Calculated properties

Experiment gives unstrained MnO2 (P42/mnm) an ordered moment of 2.34 μB (for Mn). When pyrolusite (MnO2) (ε_[001] = +2%, uniaxial) is calculated with revPBE, the electronic density of states near the Fermi level (within about 0.2 eV) is 0.138 states/eV per atom and the largest on-site spin moment is 2.513 μB. We ran DFT (LDA) on ScVSe2Te2 (space group P-6m2, hexagonal) and found that its electronic density of states near the Fermi level (within about 0.2 eV) is 0.696 states/eV per atom, its spin polarization near the Fermi level is -20.97 % and its largest on-site spin moment is 0.584 μB. When PtRu2 (space group P-3m1, trigonal) is calculated with DFT-PBEsol, the electronic density of states near the Fermi level (within about 0.2 eV) is 1.023 states/eV per atom, the average Fermi velocity is 5.215 10⁵ m/s, the intraband plasma frequency ωp (isotropic average) is 8.143 eV, the ab-plane unscreened plasma frequency is 8.956 eV, the c-axis Drude plasma frequency is 6.205 eV and the (ρλ)_avg over directions is 4.598 10⁻¹⁶ Ω m². We ran DFT (r2SCAN) on MoGe (space group P213) (+1% biaxial strain in the (001) plane) and found that its electronic density of states near the Fermi level (within about 0.2 eV) is 0.712 states/eV per atom.